Calculated properties

DFT (PBEsol) predicts that Hg3Sb2 (space group Pn-3m) has a crystallographic density D_x of 9.104 g/cm^3, a mean NN distance of 2.925 Å, a unit-cell parameter a of 6.756 Å and an avg. NN distance at the Hg site (4 neighbors) of 2.925 Å.

CHGNet 0.3.0 (machine-learned potential) gives Ba2RuNbO6 (space group P4/mmm) (ε_[110] = +1%, uniaxial) a mean atomic volume of 14.0 Å^3/atom.

DFT (PBEsol) predicts that BaBeTe2 (space group R-3m) has a lowest optical-branch frequency at the BZ center (negative for an imaginary mode) of -131.8 cm-1.

DFT-LDA predicts that AlBNSb (space group P3m1) (remark: without LO-TO splitting) has an ω_max(Γ) of 829 cm-1.

PBE+D3(BJ) gives CdSnBr6 (space group R3) a unit-cell parameter a of 6.800 Å, a lattice parameter c of 18.75 Å, a crystallographic density D_x of 4.714 g/cm^3 and a mean NN distance of 2.668 Å.

DFT (PBE) predicts that InBSb2 (space group R3m) (remark: without LO-TO splitting) has an ω_max(Γ) of 510 cm-1.

r2SCAN meta-GGA predicts that α2-Ti3Al has a mean atomic volume of 16.6 Å^3/atom. As measured, it has a volume of 16.72 Å³/atom (300 K, diffraction).

GW (G0W0@PBE) predicts that LaYO3 (space group P3m1) has a computed energy band gap of 5.69 eV.

SevenNet-0 (machine-learned potential) predicts that Ti3Co3Ge2Si (space group P-6) (+2% (0001) biaxial strain, out-of-plane dimension fixed) has an E_strain of 11.00 meV/atom and a direction-averaged in-plane stress σ_ip (positive for tension) of 6.224 GPa.

DFT-LDA gives MoTiSe3Te (space group P21/m) a computed energy band gap of 0.00 eV.

HSE06@PBE predicts that a sheet of Mo2SeS3 (+1.6% uniaxial strain along a shortest lattice vector) has a conduction band minimum below the vacuum level of 3.69 eV.

PET-OMat-S (machine-learned potential) gives Li7TaO6 (space group R3) (ε_[1-100] = -1.5%, uniaxial) an E_strain of 0.865 meV/atom and a uniaxial stress σ (positive in tension) of -1.970 GPa.

PET-OMAD-S (machine-learned potential) predicts that CdZn2O3 (space group Imm2) (+0.75% biaxial strain parallel to (100)) has an E_strain of 0.880 meV/atom and a direction-averaged in-plane stress σ_ip (positive for tension) of 1.404 GPa.

PBE0 predicts that NaAlTe2 (space group I4/mcm) (P = 1 GPa) has a computed energy band gap of 2.73 eV.

DFT (PBE) predicts that L12 MnNi3 (space group Pm-3m) (+1% biaxial strain in the (111) plane) has a net magnetic moment μ of 1.17 μ_B/atom. In experiments on unstrained MnNi3 (Cu3Au type, Pm-3m), the saturation moment per atom is 1.1 μB (0 K, ordered state).

DFT (PBEsol) predicts that ZnAuAlO4 (space group R3m) has a mean atomic volume of 11.3 Å^3/atom.

r2SCAN meta-GGA gives simple cubic Si a N(E) within ~0.2 eV of E_F of 0.403 states/eV per atom and a mean Fermi velocity ⟨v_F⟩ of 13.75 10⁵ m/s.

DFT (PBEsol) predicts that ordered Ge0.75Si0.25O2 (space group P2/m) (+2.4% (010) biaxial strain, out-of-plane dimension fixed) has an electron effective mass m* of 0.25 m0.

DFT (PBEsol) gives HfNb3O8 (space group Cmmm) a mean atomic volume of 11.9 Å^3/atom.

SevenNet-l3i5 (machine-learned potential) predicts that YScO3 (space group R-3c) has a mean atomic volume of 12.8 Å^3/atom.

DFT-LDA gives Heusler FeCo2Ge (space group Fm-3m) (remark: doubtful) a N(E) within ~0.2 eV of E_F of 0.909 states/eV per atom and a spin polarization around the Fermi energy of -54.12 %.

SevenNet-0 (machine-learned potential) predicts that Nb2Mo2CN3 (space group P2/m) (-1% uniaxial strain along [010]) has an E_strain of 0.572 meV/atom and a uniaxial stress σ (positive in tension) of -1.706 GPa.

PBE+D3(BJ) predicts that SrHI (space group P4/nmm) has a lowest optical-branch frequency at the BZ center (negative for an imaginary mode) of 66.87 cm-1, a one-third of the trace of the high-frequency dielectric tensor of 4.513, a directionally averaged long-wavelength refractive index of 2.124 and a refractive index difference n_e − n_o of 0.018.

GFN1-xTB (tight binding) gives ordered Si0.5Sn0.5 (space group Fm-3m) an energy relative to the P-3m1 phase of -93.32 meV/atom.